First-principles data

## AgBi [Cmcm]
DFT (r2SCAN) results
density: 10.73 g/cm3
mean nearest-neighbor separation: 2.915 Å
a-axis length: 4.144 Å
b: 10.83 Å
unit cell dimension c: 4.372 Å
average Bi-site bond length (7 nearest neighbors): 3.095 Å

## Ba2Cu2PBiO [#8]
SevenNet-0 (machine-learned potential) results
VRH shear modulus G: 16.38 GPa
Young's modulus E in the Hill approximation: 41.75 GPa
Poisson's ratio from the Hill-averaged bulk and shear moduli: 0.275
longitudinal sound speed in the polycrystalline material: 2.937 km/s
v_t (polycrystal): 1.637 km/s
Debye temperature from elastic constants: 184.3 K

## ZrTiPt2Si2 [#160]
DFT (r2SCAN) results
volume per atom: 18 Å3/atom

## Mg3La3Pt2Pd [P-62m], +0.5% biaxial strain in the (0001) plane
SCAN results
electronic density of states near the Fermi level (within about 0.2 eV): 0.734 states/eV per atom

## V3CrC4 [P4/mmm]
DFT (PBEsol) results
elastic stiffness constant C33: 699.4 GPa
elastic stiffness constant C44: 180.6 GPa
Poisson's ratio from the Hill-averaged bulk and shear moduli: 0.236
longitudinal sound speed in the polycrystalline material: 10.07 km/s
v_t (polycrystal): 5.921 km/s
Debye temperature from elastic constants: 954.4 K

## Hf2TiTaO8 [#12]
PET-OMat-S (machine-learned potential) results
remark: without LO-TO splitting
top zone-centre optical mode: 785 cm-1

## β-Mg2SiO4, +1.2% equibiaxial strain in (001)
hybrid DFT (HSE06) results
theoretical electronic band gap: 6.5 eV
experiment: unstrained Mg2SiO4 (forsterite, Pnma): optical gap = 7.5 eV (single crystal, onset of absorption, possibly excitonic, band gap may be higher, optical transmission)

## UIr3B2 [P6/mmm], +1.5% uniaxial strain along [0001], other dimensions held
DFT (r2SCAN) results
remark: doubtful; without LO-TO splitting
top zone-centre optical mode: 596 cm-1

## TlTaO4 [#13]
DFT (r2SCAN) results
B_0: 156 GPa

## Sn2Si4GeC [#6], under 6 GPa pressure
DFT (r2SCAN) results
electronic density of states near the Fermi level (within about 0.2 eV): 0.084 states/eV per atom

## Hf2VTiO8 [#21]
DFT (r2SCAN) results
volume per atom: 12 Å3/atom

## C5H10N10S2 [#2]
DFT (LDA) results
remark: doubtful: it includes the strain energy of another functional's geometry
heat of formation: 0.0 eV per atom

## MgBi2Te4 [#166]
PET-MAD-S 1.6+D3(BJ) (machine-learned potential) results
volume per atom: 32 Å3/atom

## Mn2AlB2 MAB phase, -1.2% equibiaxial strain in (001)
PET-OMat-S (machine-learned potential) results
volume per atom: 9 Å3/atom
experiment: unstrained Mn2AlB2 (Cmmm): volume = 9.35 Å³/atom (diffraction)

## LiSc2OsO6 [#14]
DFT (r2SCAN) results
minimum first-shell coordination distance d_min of Li: 1.959 Å
maximum first-shell bond length around lithium: 2.048 Å

## AuCu2Al3 [#123]
SevenNet-0 (machine-learned potential) results
volume per atom: 14 Å3/atom